First-principles data

(010) SnHfS3 surface (Pnma), 3.7 Å film / DFT-LDA / calculated Eg: 1.91 eV
(110) CsKSe surface (F-43m), 14.2 Å film / HSEsol / CBM depth below vacuum: 1.52 eV
SrAuAs (Cmcm), tellurium-for-arsenic substitution, under +3% of biaxial strain in the (10-10) plane (on the ordered crystal's own axes), 1 in 8 / r²SCAN+D3(BJ) (remark: doubtful: it includes the strain energy of another functional's geometry) / ΔE_sub: 0.12 eV
(100) Ga2Ta3 surface (P4/mbm), 10.2 Å film / optB88-vdW (remark: doubtful: it includes the strain energy of another functional's geometry) / surface formation energy: 2.74 J/m2
(10-11) hcp rhenium surface, 10.5 Å film / PW91 / surface formation energy: 3.23 J/m2
Cs3CoF6 (Fm-3m) / DFT (PBE) (remark: not the ground state) / magnetic moment per atom: 0.40 μB per atom
RuPtO4 (Cmmm), neutral platinum vacancy defect, 24-atom cell, from the pure elements / DFT (PBEsol) / ΔEf: 2.24 eV
Na2Mn2PAs (P4mm), antimony-for-phosphorus substitution, 1 in 4 / PET-OMat-S (machine-learned potential) / ΔE_sub: 1.31 eV
Si2N2O (disilicon dinitride oxide), film with its surfaces parallel to the (110) planes, about 9 Å thick, with Sb for the outermost N / DFT (PBEsol) / CBM depth below vacuum: 4.32 eV
NiSi2 (Fm-3m) / DFT (PBE) / cell volume per atom: 13.4 Å3/atom; vs measured: volume = 13.17 Å³/atom (diffraction)
IrO2 (iridium(IV) oxide) (Pa-3), (110) surface plane, 3.4 Å film / DFT (PBEsol) / electronic density of states near the Fermi level (within about 0.2 eV): 0.320 states/eV per atom
TiCoNiSi6 (I4mm) / SevenNet-0 (machine-learned potential) / B0: 155 GPa
(11-20) SnGe surface (R-3m), 8.8 Å film, hydrogen-capped / r2SCAN meta-GGA / CBM depth below vacuum: 4.19 eV
orthorhombic BaF2 (Pnma), (001) surface, 4.0 Å film / PET-OMAD-S (machine-learned potential) / surface formation energy: 0.37 J/m2; vs measured: BaF2 (phase not stated): surface energy = 0.28 J/m² (78 K)
MoGeSi (P21/m), (010) surface, 5.1 Å film / DFT (PBE) / surface formation energy: 1.92 J/m2
beta-Si3N4 (P63/m), (0001) surface, 7.3 Å film / HSE06@PBE / ionisation energy: 6.68 eV